At the WC level, the (110) surface of MnZn (Pm-3m) (slab thickness = 12.7 Å) (remark: not the ground state; doubtful: it includes the strain energy of another functional's geometry) shows a specific surface energy of 1.8 J/m².
At the PET-OMat-S (machine-learned potential) level, CaY2Se4 (P2/m) shows a bulk modulus B of 40 GPa.
At the SCAN level, Al substituting for Si in Ge2Si (C2/m) (8.33% Al) shows a calculated maximum bandgap in the neighbourhood of the Fermi energy of 0.609 eV and a calculated E_LUMO − E_HOMO of 0.000 eV.
At the HSE06 level, the (100) surface of ordered In0.2Ga0.8As (I-4) (slab thickness = 18.2 Å) shows a calculated minimum direct energy gap of 1.508 eV. Experiment gives In0.2Ga0.8As (alloy, F-43m) a band gap of 1.13 eV (film, 300 K, direct, epitaxial single crystal on (100) GaAs, n = 1e17 to 1e18 cm-3, electroreflectance).
According to PBE, a neutral C vacancy in SiC (P63/mmc) (48-atom cell) (remark: doubtful) has a mean density of states in a window of roughly ±0.4 eV centred on EF of 0.052 states/eV per atom.
According to HSE06, the (10-10) surface of SiGe5C6 (P31m) (slab thickness = 4.8 Å) has a calculated minimum direct energy gap of 0.889 eV.
At the r2SCAN level, the (100) surface of In3AsSb2 (I-4m2) (slab thickness = 4.5 Å) shows a specific surface energy of 0.4 J/m².
According to PET-OMat-S (machine-learned potential), HfSiC2 (P6_3mc) has an E_form of -0.1 eV/atom.
According to PBE, the (110) surface of WMoGe2Si2 (P4mm) (slab thickness = 7.0 Å) has a specific surface energy of 1.9 J/m².
At the PBEsol level, zinc-blende GaN (remark: doubtful: it includes the strain energy of another functional's geometry) shows an E_form of -0.5 eV/atom. As measured, GaN (P63mc) has a formation enthalpy of -160 kJ/mol, or -0.81 eV/atom (298 K, thermochemical tables).
According to PET-MAD-S 1.6 (machine-learned potential), the point defect As_Si in LaRuSi (P4/nmm) (1 of 8 replaced) has a substitution energy E_sub of -0.4 eV.
According to r2SCAN, the point defect Vac_H (q = 0) in CsKHCl (P4mm) (32-atom host supercell) has an average nearest-neighbor outward relaxation at the defect site of 0.671 Å and a maximum host-atom displacement of 0.671 Å.
According to r2SCAN+rVV10, a sheet of SiSSe (P3m1) (5 layers) has a cleaving energy of 0.3 J/m².
At the r2SCAN+D3(BJ) level, the (110) surface of rock-salt LaSe (slab thickness = 8.5 Å) shows a work function Φ of 2.3 eV.
At the r2SCAN level, the (100) surface of tetragonal GeO2 (slab thickness = 4.4 Å) shows an ionisation energy of 9.0 eV.
At the r2SCAN level, the (110) surface of TiCoNiAl (P4mm) (4.1 Å film) (remark: doubtful: it includes the strain energy of another functional's geometry) shows a specific surface energy of 1.8 J/m².